wurtzite GaN in P63mc, +2% biaxial strain in the (10-10) plane
functional: DFT-PBEsol
static εr: 11.0
expt.: unstrained GaN (P63mc): static permittivity = 9 (300 K)

rhombohedral Al4PAs2Sb in R3m, #160
functional: DFT-HSE06
E_form: -0.52 eV per atom

monoclinic ordered Hf0.5Zr0.5V5 in C2/m, #12
functional: MS1
electronic density of states near the Fermi level (within about 0.4 eV): 1.611 states/eV per atom

rhombohedral Sn7S5SeTe in R3m, #160
functional: MACE-MPA-0 (machine-learned potential)
lowest zone-centre optic mode frequency (negative when imaginary): -45.53 cm^-1

orthorhombic ZnAlInO4 in Imma, #74
functional: DFT-r2SCAN
E_form: -2.25 eV per atom

rhombohedral HgHfCl6 in R-3, #148, +3% uniaxial strain along [0001]
functional: DFT-PBEsol
lowest zone-centre optic mode frequency (negative when imaginary): 43.11 cm^-1
direction-averaged optical dielectric constant: 4.618
zero-frequency electronic refractive index (directional average): 2.149
optical birefringence (extraordinary minus ordinary): 0.096

monoclinic KBaGaO3 in C2/m, #12
functional: SevenNet-0 (machine-learned potential)
E_form: -1.97 eV per atom

La2I5Br in Amm2
functional: SevenNet-l3i5+D3(BJ) (machine-learned potential)
GH: 10.64 GPa
Hill-averaged Young's modulus: 26.84 GPa
highest Γ-point phonon frequency of the simulation cell: 139.1 cm^-1
excess enthalpy over a mechanical mixture of Cmcm LaI3 and Cmcm LaBr3: 6.098 meV/atom
Poisson's ratio (Voigt–Reuss–Hill average): 0.261

hexagonal CsYTe2 in P63/mmc, #194, on the lattice of CsLaTe2
functional: DFT (LDA)
computed band-gap energy: 1.37 eV

ZnHg5S2Te4 in P3m1
functional: Stillinger-Weber (force field)
lowest zone-centre optic mode frequency (negative when imaginary): 20.09 cm^-1

rhombohedral BaSrPdGa in R3m, #160, at 6 GPa
functional: DFT-r2SCAN
electronic density of states near the Fermi level (within about 0.2 eV): 0.693 states/eV per atom
average Fermi velocity: 3.507 10⁵ m/s

zinc-blende CdSe
functional: DFT-HSE06
volume per atom: 29.0 Å³ per atom
expt.: CdSe (P63mc): volume = 28.05 Å³/atom (diffraction)